{"compound": "Al5NAs3Sb", "space_group": "P1, no. 1", "system": "Bi at the Sb position (Bi_Sb), substitution level 1/4", "method": "DFT-r2SCAN", "remark": "doubtful: it includes the strain energy of another functional's geometry", "substitution energy [eV]": 0.7}
{"compound": "Sn2Se3 (0001) surface", "space_group": "R-3c, no. 167", "system": "film 13.0 angstroms in thickness", "method": "DFT-r2SCAN", "surface energy [J/m²]": 0.0}
{"compound": "Y2CaSe4 (110) surface", "space_group": "Imma, no. 74", "system": "film 8.7 angstroms in thickness", "method": "DFT-r2SCAN", "ionization potential [eV]": 5.4}
{"compound": "Ba4CuAgO8", "space_group": "Cmmm", "method": "OFR2", "remark": "doubtful: it includes the strain energy of another functional's geometry", "energy of formation [eV per atom]": -1.8}
{"compound": "NbMn2Ge", "space_group": "Ama2, no. 40", "method": "DFT-PBEsol", "mean distance from Nb to its 14 nearest neighbours [Å]": 2.733}
{"compound": "SnVTi2 (110) surface", "space_group": "P4/mmm, no. 123", "system": "film 4.7 angstroms in thickness", "method": "DFT-HSE06", "remark": "doubtful", "work function [eV]": 4.4}
{"compound": "2H-NbSe2", "system": "neutral vacant Nb site (Vac_Nb), 24-atom host supercell", "method": "r2SCAN+D3(BJ)", "mean outward shift of the defect site's first shell of neighbours [Å]": 0.026, "largest shift of a host atom [Å]": 0.091}
{"compound": "In6PSb5", "space_group": "C2", "system": "(100) surface, 13.6 Å film", "method": "MS-PBEl", "remark": "doubtful: it includes the strain energy of another functional's geometry", "surface energy [J/m²]": 0.4}
{"compound": "Ge5Si3", "space_group": "Amm2", "method": "DFT-r2SCAN", "lattice constant a [Å]": 3.947, "lattice constant b [Å]": 7.888, "lattice constant c [Å]": 11.15}
{"compound": "LaNiSi2", "space_group": "R-3m", "system": "(11-20) surface, 5.9 Å film", "method": "DFT-r2SCAN", "work function [eV]": 3.6}
{"compound": "Pt8Ta (110) surface", "space_group": "I4/mmm, no. 139", "system": "film 5.9 angstroms in thickness", "method": "BEEF-vdW", "density of states within about 0.2 eV of the Fermi level [states/eV per atom]": 0.956}
{"compound": "NiPt4V5 (101) surface", "space_group": "P4/mmm, no. 123", "system": "film 10.5 angstroms in thickness", "method": "DFT-HSE06", "calculated band gap [eV]": 0.0}
{"compound": "LaSc3Zn4", "space_group": "P4/mmm", "system": "Ta substituting for Sc (site 2 of 3), 1 in 12", "method": "rev-vdW-DF2", "density of states within about 0.4 eV of the Fermi level [states/eV per atom]": 0.923}
{"compound": "half-Heusler RhMnSb (110) surface", "system": "film 6.4 angstroms in thickness", "method": "WC", "remark": "doubtful: it includes the strain energy of another functional's geometry", "surface energy [J/m²]": 1.4}
{"compound": "MoAlN2", "space_group": "P3m1", "method": "SevenNet-l3i5 (machine-learned potential)", "energy of formation [eV per atom]": -0.6}
{"compound": "Ga4Zn2Ta", "space_group": "I4/mmm, no. 139", "system": "neutral Ga self-interstitial (Ga_i), 28-atom host supercell", "method": "HISS", "density of states within about 0.4 eV of the Fermi level [states/eV per atom]": 0.282}
{"compound": "YIrAl4Si2", "space_group": "P4/mmm", "system": "Fe substituting for Al, 1 in 16", "method": "DFT-r2SCAN", "substitution energy [eV]": 0.3}
{"compound": "AuAg", "space_group": "Pmma", "system": "(001) surface, 10.0 Å film", "method": "DFT-HSE06", "density of states within about 0.2 eV of the Fermi level [states/eV per atom]": 0.236}
{"compound": "ordered Mg0.4Cd0.5Hg0.1Te", "space_group": "C222, no. 21", "method": "HISS", "remark": "doubtful: it includes the strain energy of another functional's geometry", "energy of mixing from Mg2Cd3Te5 and Mg2Hg3Te5 in the I-4m2 structure [meV/atom]": 0.681}
{"compound": "Ge10Si5C", "space_group": "Pm, no. 6", "method": "DFT-HSE06", "density of states within about 0.4 eV of the Fermi level [states/eV per atom]": 0.048}
{"compound": "Al5Cu2Ni2Ru (110) surface", "space_group": "P4/mmm, no. 123", "system": "film 6.3 angstroms in thickness", "method": "DFT-r2SCAN", "density of states within about 0.2 eV of the Fermi level [states/eV per atom]": 0.475}
{"compound": "HfSbS4", "space_group": "C2/m, no. 12", "system": "two-dimensional (2D) nanosheet, 2 layers thick", "method": "DFT (LDA)", "calculated band gap [eV]": 0.0}
{"compound": "Ta2HfTe6", "space_group": "C2/m, no. 12", "system": "two-dimensional (2D) nanosheet, 2 layers thick", "method": "DFT-r2SCAN", "work function [eV]": 4.7}
{"compound": "MgCa3O4", "space_group": "Cmmm, no. 65", "system": "Ga at the Mg position (Ga_Mg), substitution level 1/4", "method": "DFT-PBEsol", "net spin moment of the cell [μB]": 0.987, "largest spin moment on one atom [μB]": 0.208}
{"compound": "Ni4CaSb2 (100) surface", "space_group": "P42/mnm, no. 136", "system": "film 11.3 angstroms in thickness", "method": "DFT-r2SCAN", "work function [eV]": 3.9}
{"compound": "ScBiSb2Te6", "space_group": "R3m", "method": "r2SCAN+D3(BJ)", "lattice constant a [Å]": 4.262, "lattice constant c [Å]": 62.17}
{"compound": "La2Au3Zn6", "space_group": "P31m", "system": "neutral Au-on-La antisite, 33-atom cell, from the pure elements", "method": "DFT-HSE06", "remark": "doubtful: it includes the strain energy of another functional's geometry", "defect formation energy [eV]": 2.3}
{"compound": "Pt2ScSi2", "space_group": "P4/nmm, no. 129", "system": "Zr at the Sc position (Zr_Sc), substitution level 1/8", "method": "PET-OMat-S (machine-learned potential)", "substitution energy [eV]": 0.3}
{"compound": "Sc2As", "space_group": "P4/nmm", "method": "r2SCAN+D3(BJ)-ATM", "volume [Å³ per atom]": 20}
{"compound": "ordered Sn0.25Si0.75 (010) surface", "space_group": "Imm2, no. 44", "system": "slab thickness 13.2 Å, H-passivated", "method": "DFT-HSE06", "calculated smallest direct gap [eV]": 0.875}
{"compound": "VCuK2Se4", "space_group": "Fddd, no. 70", "method": "PET-OMat-S (machine-learned potential)", "volume [Å³ per atom]": 28, "measured": "volume = 27.39 Å³/atom (293 K, diffraction)"}
{"compound": "GaIn2La6Ge", "space_group": "F222, no. 22", "method": "DFT-PBEsol", "calculated band gap [eV]": 0.0}